DFT results

## In3Ga5P8 [R3m]
r2SCAN meta-GGA results
remark: without LO-TO splitting
highest zone-center phonon: 385 cm-1

## ordered Ge₀.₅Si₃.₅C [R3m, #160]
r2SCAN meta-GGA results
volume: 16.4 Å³/atom

## KLiPdO₂ [C2/m, #12]
TPSS results
remark: doubtful
hole mass (harmonic mean over directions): 2.361 m_e

## Ta₃InB [Pm3̄m, #221]
r2SCAN+SOC results
volume: 16.9 Å³/atom

## rutile iridium oxide, under uniaxial strain of +1% in the [110] direction
HSE06 hybrid DFT results
density of states within about 0.2 eV of the Fermi level: 0.388 states/eV per atom

## BaScPt₂Zn [I4̄m2, #119]
HSE06 hybrid DFT results
calculated band gap: 0.00 eV

## Ni₂Ga₂Al [P3̄m1, #164], +1% biaxial strain parallel to (0001)
r2SCAN meta-GGA results
volume: 13.7 Å³/atom

## Zn₃AsClI₂ [Pm, #6]
GLLB-SC results
hole mass (harmonic mean over directions): 0.330 m_e

## RbLi2AsBr6 [R-3]
PET-OMat-S (machine-learned potential) results
elastic constant C44: 3.62 GPa
Poisson's ratio (Hill average): 0.280
longitudinal speed of sound in a polycrystal: 2.478 km/s
transverse speed of sound in a polycrystal: 1.370 km/s
elastic Debye temperature: 140.8 K

## ZnHg3Se4 [Amm2]
AM05 results
remark: without LO-TO splitting
highest zone-center phonon: 191 cm-1

## LaCo₃Al₂ [P6/mmm, #191]
HSE06 hybrid DFT results
density of states within about 0.4 eV of the Fermi level: 0.394 states/eV per atom
spin polarisation near the Fermi level: 26.54 %
largest spin moment on one atom: 1.889 μB

## NbVPt2 [P4/mmm]
RPA@r2SCAN results
formation energy: -0.65 eV/atom

## Co₂AgSn₄ [R3̄m, #166]
DFT (PBEsol) results
lowest optical phonon at the zone centre (negative if imaginary): 77.57 cm⁻¹

## Cs2AgBiCl6 double perovskite [Fm-3m]
DFT-LDA results
volume: 28.7 Å³/atom
expt.: volume 31.43 Å³/atom (293 K, diffraction)

## ordered AlP₀.₇₅As₀.₂₅ [P4̄m2, #115], under uniaxial strain of +0.8% in the [100] direction
r2SCAN meta-GGA results
remark: without LO-TO splitting
highest zone-center phonon: 466 cm-1

## RaGa₂H₆ [R3m, #160]
r2SCAN meta-GGA results
remark: without LO-TO splitting
highest zone-center phonon: 1822 cm-1

## WPtCd [P4/nmm], -1.5% biaxial strain in the (001) plane
LDA (VWN) results
density of states within about 0.2 eV of the Fermi level: 0.426 states/eV per atom

## BaNi2Si [Pmmn]
DFT (PBEsol) results
density of states within about 0.2 eV of the Fermi level: 0.471 states/eV per atom
shear modulus (Hill average): 24.97 GPa
Young's modulus (Hill average): 66.92 GPa
Poisson's ratio (Hill average): 0.340
longitudinal speed of sound in a polycrystal: 4.104 km/s
transverse speed of sound in a polycrystal: 2.021 km/s

## Ta₂NbRu [P4/mmm, #123], -0.75% biaxial strain parallel to (100)
HSE06 hybrid DFT results
density of states within about 0.2 eV of the Fermi level: 0.380 states/eV per atom
mean Fermi velocity: 6.875 10⁵ m/s
energy relative to the unstrained cell: 2.276 meV/atom
mean in-plane stress, positive in tension: -2.965 GPa

## Mg₃ZnAl₃Ge₂ [P6̄2m, #189]
SCAN+rVV10 results
remark: doubtful: it includes the strain energy of another functional's geometry
formation energy: -0.15 eV/atom

## Sc₃Pd₂Cu [P4/mmm, #123]
r2SCAN+rVV10 results
remark: doubtful: the average over energy may be far from the value at the Fermi level itself, and can even change the other way
density of states within about 0.2 eV of the Fermi level: 0.680 states/eV per atom

## MgCd2S2Te [P3m1]
SevenNet-l3i5 (machine-learned potential) results
formation energy: -0.76 eV/atom

## PbFCl-type lanthanum fluoride selenide [P4/nmm, #129]
SevenNet-l3i5 (machine-learned potential) results
formation energy: -3.02 eV/atom

## NbO [Pm-3m], +3% biaxial strain in the (110) plane
HSE06 hybrid DFT results
density of states within about 0.2 eV of the Fermi level: 0.241 states/eV per atom
energy relative to the unstrained cell: 34.72 meV/atom
mean in-plane stress, positive in tension: 14.37 GPa

## Ba₄MgTe₅ [I4/mmm, #139]
HSE06 hybrid DFT results
density: 4.937 g/cm³
mean distance to the nearest neighbour: 3.264 Å
lattice constant a: 4.904 Å
lattice constant c: 33.89 Å
mean distance from the Mg site to its 6 nearest neighbours: 3.316 Å

## ordered Mg₀.₅Hg₀.₅S [P3m1, #156]
HSE12 results
electron effective mass: 0.18 m_e

## Pt3MoSe2Te6 [P3m1]
DFT-LDA results
remark: doubtful: it includes the strain energy of another functional's geometry
formation energy: -0.10 eV/atom

## BiSbSe₃ [R3m, #160], under 3 GPa
DFT-LDA results
lowest optical phonon at the zone centre (negative if imaginary): 57.86 cm⁻¹

## ordered Hg₀.₅Mg₀.₅S₀.₇₅Se₀.₂₅ [Pmm2, #25]
GW (G0W0 from r2SCAN) results
calculated smallest direct gap: 1.948 eV

## CrPd₂Ni₃P₃ [Amm2, #38]
r2SCAN meta-GGA results
volume: 12.2 Å³/atom

## kesterite-type copper zinc germanium sulfide
DFT (PBEsol) results
remark: without LO-TO splitting
highest zone-center phonon: 363 cm-1

## MoNi₃Al₂ [P4/mmm, #123]
HSE06 hybrid DFT results
elastic constant C33: 249.2 GPa
elastic constant C44: 143.1 GPa
Poisson's ratio (Hill average): 0.306
longitudinal speed of sound in a polycrystal: 6.520 km/s
transverse speed of sound in a polycrystal: 3.448 km/s
elastic Debye temperature: 501.0 K